{"formula": "Ra2Ba2O(O2)3", "sg": "Cmmm", "xc": "r²SCAN+rVV10", "rigidity modulus [GPa]": 37, "Young's modulus (Y) [GPa]": 95}
{"formula": "Sr9B8O7N12", "sg": "Pm", "xc": "r²SCAN+rVV10", "mass per unit volume [g/cm³]": 3.90, "energy above the lowest-energy combination of other phases [meV per atom]": 139, "crystal binding energy relative to isolated atoms [eV atom⁻¹]": 5.83}
{"formula": "LiLuO2 (lithium lutetium oxide)", "sg": "R-3m", "case": "(10-17) slab", "xc": "DFT-r2SCAN", "E_surf [J m-2]": 0.8}
{"formula": "As2O5 (arsenic pentoxide)", "sg": "C2/c", "xc": "r²SCAN+rVV10", "mass per unit volume [g/cm³]": 5.06, "energy above the lowest-energy combination of other phases [meV per atom]": 68, "crystal binding energy relative to isolated atoms [eV atom⁻¹]": 4.10, "observed": "As2O5 (P212121): cohesive energy = 4.32 eV per atom; As2O5 (phase not stated): density = 4.32 g/cm³ (amorphous powder)"}
{"formula": "tetragonal perovskite VPbO3", "xc": "r²SCAN+rVV10", "average volume per atom [A^3/atom]": 13, "observed": "volume = 13.53 Å³/atom (300 K, diffraction)"}
{"formula": "cubic perovskite MgAgF3", "xc": "DFT-r2SCAN", "magnetic moment per atom [μ_B/atom]": 0.0}
{"formula": "NdCuO3", "sg": "R-3c", "xc": "r²SCAN+U", "rigidity modulus [GPa]": 89, "Young's modulus (Y) [GPa]": 229}
{"formula": "Ti6Sn2N (titanium tin nitride)", "sg": "Fm-3m", "xc": "DFT-r2SCAN", "largest atom-resolved magnetic moment [μB]": 0.41, "saturation magnetization [T]": 0.00, "magnitude of the spin polarization at the Fermi level [%]": 0.00, "energy advantage of parallel spin alignment over the best alternative arrangement [meV per magnetic atom]": -11}
{"formula": "Sr5V3O13 (strontium vanadium oxide)", "sg": "P-6", "xc": "r²SCAN+rVV10", "mass per unit volume [g/cm³]": 4.13, "energy above the lowest-energy combination of other phases [meV per atom]": 16, "crystal binding energy relative to isolated atoms [eV atom⁻¹]": 6.02}
{"formula": "InLaSrSiO6", "sg": "R3", "xc": "DFT-HSE06", "calculated lowest direct bandgap [eV]": 5.21}
{"formula": "Cu6GeSi2S9", "sg": "Imm2", "xc": "DFT-r2SCAN", "mass per unit volume [g/cm³]": 4.16, "energy above the lowest-energy combination of other phases [meV per atom]": 22, "crystal binding energy relative to isolated atoms [eV atom⁻¹]": 4.00}
{"formula": "CuGa2TaN4 (copper gallium tantalum nitride)", "sg": "Pmn2_1", "xc": "DFT-r2SCAN", "mass per unit volume [g/cm³]": 7.61, "energy above the lowest-energy combination of other phases [meV per atom]": 175, "crystal binding energy relative to isolated atoms [eV atom⁻¹]": 5.16}